Computed values

Within r2SCAN, AlGaNP (space group P3m1, No. 156) ([11-20] axis strained uniaxially by -1.5%) is found to have a volume of 15.1 A^3/atom.

Within TM, AlB₄N₅ (space group I-4, No. 82) (biaxially strained by +4.5% in the (001) plane) is found to have a volume of 7.1 A^3/atom.

hcp indium (space group P6₃/mmc, No. 194) was studied in r2SCAN, where its volume equals 26.5 A^3/atom. Measurements on In (I4/mmm) find a volume of 25.49 Å³/atom (diffraction).

Within PBEsol, HfZrN2O (space group I4mm) is found to have a volume of 17.4 A^3/atom.

Within PET-MAD-S 1.6 (machine-learned potential), GaPd₂Pt (space group Fmmm, No. 69) is found to have a volume of 14.9 A^3/atom.

Within PBEsol, ordered Al₀.₂₅Ga₀.₇₅Te (space group Pm-3m, No. 221) is found to have a volume of 24.2 A^3/atom.

Within r2SCAN, ordered Ba₀.₅Ca₀.₅PdO₃ (space group Amm2, No. 38) is found to have a volume of 12.4 A^3/atom.

CuInPt₂ (space group I4/mmm, No. 139) was studied in r2SCAN+SOC, where its volume equals 15.4 A^3/atom.

Ca₂O₃S₃ScW (space group P1, No. 1) was studied in PBEsol, where its volume equals 16.8 A^3/atom.

Within PBEsol, O₈PbSiSn₅ (space group Imm2, No. 44) is found to have a volume of 18.3 A^3/atom.

Within ωB97X, chalcopyrite zinc tin nitride (under 2.5 GPa pressure) is found to have a volume of 13.4 A^3/atom.

CoIr₇ (space group Fm-3m, No. 225) was studied in HSE06, where its volume equals 13.9 A^3/atom.

Within PBEsol, FeNb₃V₂ (space group P2/m, No. 10) is found to have a volume of 14.7 A^3/atom.

Ba₂CuO₆Se (space group Fm-3m, No. 225) was studied in PBEsol, where its volume equals 12.4 A^3/atom.

Within PBEsol, Ni2B (space group I4/mcm) (at 1.5 GPa) is found to have a volume of 8.4 A^3/atom. Measurements on Ni2B (I4/mcm) at ambient pressure find a volume of 8.82 Å³/atom (diffraction).

Within PET-OMat-S+D3(BJ) (machine-learned potential), HfSe₂ (hafnium diselenide) (space group R-3m, No. 166) is found to have a volume of 25.0 A^3/atom.

Within HSE06, ordered Hg₀.₅Cd₀.₅S₀.₅Te₀.₅ (space group P3m1, No. 156) is found to have a volume of 30.3 A^3/atom.

CaGeSe₄Zn (space group I-4, No. 82) was studied in r2SCAN, where its volume equals 27.9 A^3/atom.

Within PBEsol, ordered Ga₁.₅Al₁.₅P₂Bi (space group Pmm2, No. 25) is found to have a volume of 23.5 A^3/atom.

Within LDA, AgNiRuTa (space group Pmmm, No. 47) is found to have a volume of 13.9 A^3/atom.

Within PET-MAD-S 1.6+D3(BJ) (machine-learned potential), ClCsF₆ (space group R-3m, No. 166) is found to have a volume of 17.1 A^3/atom.

HfTiSe2Te2 (space group P-3m1) was studied in rVV10, where its volume equals 26.5 A^3/atom.

Within r2SCAN, Al₃As₆Ga₂In (space group P3m1, No. 156) is found to have a volume of 23.7 A^3/atom.

InSiTi (space group Cmcm, No. 63) was studied in PET-OMAD-S (machine-learned potential), where its volume equals 17.0 A^3/atom.